formula & space group & case & functional & result & experiment \\
\hline
Mg$_2$SnGeP$_4$ & I$\bar{4}$, tetragonal & - & PBEsol & bulk modulus B$_0$ 65 GPa & - \\
SrHfO$_3$ (strontium hafnate) & Cmcm, orthorhombic & biaxially strained by +3% in the (001) plane & DD-r2SCANH+SOC & computed E$_g$^dir 5.805 eV & SrHfO3 (Pnma): band gap 6.1 eV (film, spectroscopic ellipsometry) \\
Ti$_4$AuAg & Cmmm, orthorhombic & - & SevenNet-0 (machine-learned potential) & G$_{Hill}$ 26.55 GPa; Hill Young's modulus E$_H$ 73.66 GPa; isotropic Poisson ratio (VRH) 0.387; speed of sound (longitudinal, polycrystalline) 4.253 km/s; polycrystalline transverse sound velocity 1.825 km/s; Debye temperature Θ$_D$ from the average sound velocity 237.7 K & - \\
cubic cadmium peroxide & Pa$\bar{3}$, cubic & biaxially strained by -3.6% in the (110) plane & vdW-DF-C09 & computed E$_g$^dir 1.367 eV & - \\
rock-salt zirconium carbide & - & biaxially strained by -1.5% in the (110) plane & PET-OMAD-S (machine-learned potential) & atomic volume 12.5 Å3/atom & unstrained ZrC (Fm-3m): volume 12.98 Å³/atom (298 K, diffraction) \\
PdInSn & P4$_2$/mmc, tetragonal & - & PBEsol & E$_{form}$ -0.45 eV/atom & - \\
B1 zirconium nitride & - & - & r²SCAN & density of states within about 0.2 eV of the Fermi energy 0.326 states/eV per atom; mean Fermi velocity ⟨v$_F$⟩ 10.40 10⁵ m/s; ħω_p (directional average) 8.883 eV; bulk resistivity × MFP, directional mean 6.727 10⁻¹⁶ Ω m² & ZrN (Fm-3m): plasma energy 7.66 eV (film, 295 K, Drude-Lorentz fit to published optical spectra) \\
PbSc$_2$GeO$_6$ & R3, rhombohedral & - & PBEsol & computed energy band gap 2.29 eV & - \\
Sr4HfPbO8 & P2/m & - & HSE06 & computed E$_g$^dir 3.537 eV & - \\
CoB & Pnma & +3% biaxial strain in the (010) plane & r²SCAN & cell length a 5.267 Å; unit-cell parameter b 2.965 Å; c lattice constant 3.998 Å; density 7.420 g/cm3; mean nearest-neighbor separation 1.956 Å; shortest center-to-vertex distance in the B coordination polyhedron 1.813 Å & CoB (Pnma): a = 5.25, b = 3.042, c = 3.956 Å (powder X-ray diffraction, on the paper's own axes); unstrained CoB (orthorhombic, Pnma): density 7.25 g/cm³ \\
Fe2Co4NiPtB4 & Amm2 & - & HISS & computed energy band gap 0.00 eV & - \\
MgScZr$_2$ & P4mm, tetragonal & - & LDA & E$_{form}$ -0.02 eV/atom & - \\